First-principles data

[rev-vdW-DF2] SbCoO2S (space group Pmm2, no. 25), at 4.5 GPa: magnetic moment per atom = 0.00 μB per atom
[GGA-PBE] MgNi2P (space group Pnma): magnetic moment per atom = 0.00 μB per atom
[GGA-PBE] BaSrRu2O6 (space group Imm2, no. 44): magnetic moment per atom = 0.38 μB per atom
[AM05] TiCrSb2 (space group P-3m1, no. 164): magnetic moment per atom = 0.51 μB per atom
[r²SCAN] AgTiCo6C2 (space group P4/mmm, no. 123): magnetic moment per atom = 0.59 μB per atom
[r²SCAN] SnReSe4 (space group P2/m): magnetic moment per atom = 0.23 μB per atom
[GGA-PBEsol] Co2NiCu (space group P-6m2): magnetic moment per atom = 1.00 μB per atom
[GGA-PBEsol] Lu2CrN2O2 (space group P-6m2, no. 187), at 3 GPa: magnetic moment per atom = 0.20 μB per atom
[GGA-PBE] KMnS2 (space group C2/c, no. 15), +1.6% axial strain in the [100] direction: magnetic moment per atom = 0.50 μB per atom
[PBE+U] K3Na3CoO4 (space group P63mc, no. 186): magnetic moment per atom = 0.27 μB per atom
[revTPSS] FeNi2 (space group Cmmm, no. 65), (100) biaxial strain, ε = +1.5%: magnetic moment per atom = 1.38 μB per atom [experiment: unstrained FeNi2 (alloy, Fm-3m): saturation moment per atom = 1.444 μB (2 K, SQUID)]
[GGA-PBE] CoPtAl2 (space group P4/mmm, no. 123), keeping the CoNiAl2 lattice: magnetic moment per atom = 0.18 μB per atom
[GGA-PBE] cubic BaFeO3 (space group Pm-3m, no. 221), in the ferromagnetic phase: magnetic moment per atom = 0.74 μB per atom [experiment: BaFeO3 (cubic perovskite, Pm-3m): saturation moment per atom = 0.7 μB (powder, in a saturating field, magnetisation)]
[GGA-PBEsol] CoNi (space group R-3m): magnetic moment per atom = 1.13 μB per atom [experiment: Co0.5Ni0.5 (alloy, fcc, Fm-3m): saturation moment per atom = 1.173 μB (298 K)]
[GGA-PBEsol] CuMnAs (space group Pmm2, no. 25), +1% (001) biaxial strain, out-of-plane dimension fixed: magnetic moment per atom = 0.99 μB per atom
[PBE+U] MnPdAs2O7 (space group C2/c, no. 15): magnetic moment per atom = 0.00 μB per atom
[PBE+U] CrB2O4F (space group P32): magnetic moment per atom = 0.12 μB per atom
[GGA-PBEsol] Co5Ge2Si3 (space group C2/m, no. 12): magnetic moment per atom = 0.19 μB per atom
[PBE+D3(BJ)] VSSe (space group P-6m2, no. 187), in the ferromagnetic phase: magnetic moment per atom = 0.26 μB per atom
[GGA-PBEsol] Cu4GeSiO8 (space group P3m1, no. 156): magnetic moment per atom = 0.28 μB per atom
[DFT-LDA] RbZrFeAs2 (space group I-4m2, no. 119), AFM, alternating (101) planes: magnetic moment per atom = 0.00 μB per atom
[GGA-PBEsol] CoIr2 (space group P-3m1): magnetic moment per atom = 0.52 μB per atom
[GGA-PBE] LaFe3Ni2Ga (space group P63/mmc): magnetic moment per atom = 1.03 μB per atom
[GGA-PBE] RhCo4Ni (space group Cm), +3% biaxial strain in the (001) plane: magnetic moment per atom = 1.38 μB per atom